First-principles data

* SnSiC2 (space group No. 115): GGA-PBEsol a-axis lattice constant 3.304 Å, cell length c 4.719 Å, density ρ 5.505 g cm⁻³, mean NN distance 1.982 Å, shortest Si–neighbor distance in the first coordination shell 1.928 Å, largest Si–ligand distance in the first coordination shell 1.928 Å
* Rb3Ag3Bi2 (space group No. 187): HSE06 hybrid DFT calculated E_gap 0.00 eV
* HfS2, sheet: r²SCAN+rVV10 VBM depth below vacuum 6.71 eV
* Pb2ZrSnSe6 (space group No. 8), +1.5% [100]/[010] shear strain: GGA-PBE m_e* 0.59 m_e
* Na2KS3 (space group No. 38), [100] axis strained uniaxially by +2.25%: GGA-PBE largest S–ligand distance in the first coordination shell 2.154 Å, mean transverse strain ε_trans -0.478 %
* hexagonal La2O3: GGA-PBE (remark: doubtful: it includes the strain energy of another functional's geometry) E_form -3.38 eV per atom; vs observed: formation enthalpy -1793.7 kJ/mol, or -3.7181 eV/atom (A-type hexagonal)
* CsCl-type NaI: GGA-PBE hole effective mass m_h* harmonically averaged over directions 0.781 m_e
* CoFe (space group Pm-3m), -2% uniaxial strain along [111]: DFT-LDA total magnetic moment per atom 2.14 μ_B/atom; vs observed: unstrained CoFe (Pm-3m): saturation moment per atom 2.4 μB (nearly complete atomic order)
* Li2SnO2 (space group No. 164): GGA-PBE hole effective mass m_h* harmonically averaged over directions 0.975 m_e
* MoRu (space group No. 166): GGA-PBE (remark: doubtful: it includes the strain energy of another functional's geometry) E_form 0.15 eV per atom
* HgZn7S6Te2 (space group No. 156): SevenNet-0 (machine-learned potential) Hill shear modulus 19.36 GPa, isotropic Young's modulus in the Voigt–Reuss–Hill (VRH) scheme 52.29 GPa, elastic modulus C11 84.70 GPa, elastic modulus C12 48.67 GPa, elastic modulus C13 39.30 GPa, elastic modulus C33 101.9 GPa
* Fe3Co3Zn2C2 (space group No. 99), under biaxial strain of +2% in the (001) plane: GGA-PBEsol a-axis lattice constant 3.780 Å, cell length c 7.348 Å, density ρ 7.892 g cm⁻³, mean NN distance 2.011 Å, shortest C–neighbor distance in the first coordination shell 1.826 Å, largest C–ligand distance in the first coordination shell 1.890 Å
* Sc4AlN5 (space group R-3m): optB86b-vdW calculated E_gap 0.18 eV
* MnAg (space group No. 166), lattice fixed to that of MnCu: GGA-PBEsol DOS within ~0.2 eV of E_F 1.158 states/eV per atom, mean carrier speed at the Fermi energy 3.482 10⁵ m/s, spin polarisation near the Fermi level 21.64 %, maximum atom-resolved spin moment 0.334 μB
* cubic perovskite CsCaF3: GGA-PBE (remark: doubtful: it includes the strain energy of another functional's geometry) E_form -3.44 eV per atom
* ZrTiSi4 (space group No. 22), [001] axis strained uniaxially by +3%: GGA-PBEsol a-axis lattice constant 4.889 Å, cell parameter along the b axis 8.402 Å, cell length c 8.988 Å, density ρ 4.524 g cm⁻³, mean NN distance 2.637 Å, shortest Ti–neighbor distance in the first coordination shell 2.667 Å
* HfWVC3 (space group No. 164), P-3m1 chemical order, 0% hetero-pairs: r²SCAN+SOC (remark: doubtful: it includes the strain energy of another functional's geometry) relative energy vs. P3m1 ordering 21.28 meV/atom
* Au6SnGe (space group Pmm2): GGA-PBE atomic volume 19.0 A^3/atom
* FeCu3Co4Mn4Ni4 (space group I4mm): r2SCAN meta-GGA DOS within ~0.4 eV of E_F 0.681 states/eV per atom, spin polarisation near the Fermi level -41.22 %, maximum atom-resolved spin moment 3.360 μB
* HfZr4V2N7 (space group No. 8), under biaxial strain of -1% in the (001) plane: PET-MAD-S 1.6 (machine-learned potential) strain energy 3.213 meV/atom, mean biaxial stress (tension positive) -4.638 GPa
* TaNbO5 (space group No. 8), under biaxial strain of -0.75% in the (001) plane: GLLB-SC hole effective mass m_h* harmonically averaged over directions 1.429 m_e
* Ca3SnO (space group No. 221), lattice fixed to that of Sr3SnO: GGA-PBEsol (remark: doubtful: the gap is so narrow that the bands may be crossed or inverted) calculated lowest direct band-gap energy E_dir 0.129 eV
* dhcp Cu: GGA-PBEsol (remark: without LO-TO splitting) highest-frequency Γ mode without LO–TO splitting 265 cm^-1
* Cu2AuAg (space group Pmm2), +1% biaxial strain in the (001) plane, other dimensions held: PBE+D3 (remark: doubtful) DOS within ~0.2 eV of E_F 0.292 states/eV per atom
* CoHf3O4F6 (space group No. 225): PBE+U E_form -3.61 eV per atom
* PtFe (space group No. 221), lattice fixed to that of NiFe: GGA-PBEsol DOS within ~0.2 eV of E_F 1.326 states/eV per atom, mean carrier speed at the Fermi energy 4.066 10⁵ m/s, spin polarisation near the Fermi level -35.37 %, maximum atom-resolved spin moment 2.096 μB; vs observed: unstrained PtFe (CuAuI type, P4/mmm): ordered moment 2.8 μB (for Fe, 300 K, atomically ordered)
* BiNbO4 (space group No. 65): HSE03 calculated E_gap 2.19 eV; vs observed: BiNbO4 (Pnna): band gap 3.08 eV (powder, diffuse reflectance)
* LiScSTe (space group No. 25), under biaxial strain of -3% in the (001) plane: GGA-PBEsol lowest q = 0 optical phonon frequency ν_opt (minus sign if imaginary) 93.39 cm^-1
* La2YLuO6 (space group No. 6): GGA-PBE (remark: doubtful) hole effective mass m_h* harmonically averaged over directions 3.158 m_e
* MgO (space group Fm-3m): HSE06@PBE calculated E_gap 6.63 eV; vs observed: band gap 8.0 eV (probably optical gap)
* Pb4SnSe5 (space group No. 139), under biaxial strain of -1% in the (001) plane: RPBE strain energy 2.175 meV/atom, mean biaxial stress (tension positive) -1.157 GPa
* InAlSb2 (space group No. 115): GGA-PBEsol elastic Debye temperature θ_D 231.3 K